* hafnium germanate (HfGeO4) (space group P4/nbm, No. 125), titanium at the hafnium position (Ti_Hf), 1 in 8: DSH theoretical widest band gap in the vicinity of the Fermi level 5.268 eV, theoretical E_gap (HOMO-LUMO) 5.268 eV
* AlNa3As2 (space group Ibam, No. 72): HSE06 theoretical widest band gap in the vicinity of the Fermi level 1.633 eV, theoretical E_gap (HOMO-LUMO) 1.633 eV
* cubic SrTiO3 (space group Pm-3m), Si substituting for Ti, 1 in 8: HSE03 theoretical widest band gap in the vicinity of the Fermi level 3.042 eV, theoretical E_gap (HOMO-LUMO) 3.042 eV; vs lab value: undoped SrTiO3 (perovskite, Pm-3m): band gap = 3.25 eV (ellipsometry)
* MnCu2GeS4 (space group I-42m, No. 121), cadmium at the copper position (Cd_Cu), 1 in 8: sX-LDA (remark: doubtful: the moment doesn't fit the electron count, so bands are partly filled on this k-mesh) theoretical widest band gap in the vicinity of the Fermi level 1.542 eV, theoretical E_gap (HOMO-LUMO) 0.000 eV, total magnetic moment per cell 19.52 μB, maximum site-projected spin moment 4.637 μB; vs lab value: undoped MnCu2GeS4 (Pmn21): band gap = 1.9 eV
* delafossite AgInO2 (space group R-3m), Al substituting for Ag, 1 in 16: HSE06 theoretical widest band gap in the vicinity of the Fermi level 0.994 eV; vs lab value: undoped AgInO2 (3-layer polytype, R-3m): band gap = 2.05 eV (powder, diffuse reflectance)
* iron disilicide (FeSi2) (space group Cmce, No. 64), tantalum at the iron position (Ta_Fe) (site 2 of 2), 1 in 16: MS-PBEl theoretical widest band gap in the vicinity of the Fermi level 0.521 eV, theoretical E_gap (HOMO-LUMO) 0.206 eV; vs lab value: undoped FeSi2 (β, Cmce): band gap = 0.85 eV (direct, approximate)
* CsLi2H6N3 (space group Cmcm), P substituting for N (5-fold site), 1 in 12: HSE03 theoretical widest band gap in the vicinity of the Fermi level 3.286 eV, theoretical E_gap (HOMO-LUMO) 3.286 eV
* Hf2S3Se, tellurium at the selenium position (Te_Se) in a sheet, 1 in 6: HSE03 theoretical widest band gap in the vicinity of the Fermi level 1.338 eV, theoretical E_gap (HOMO-LUMO) 1.338 eV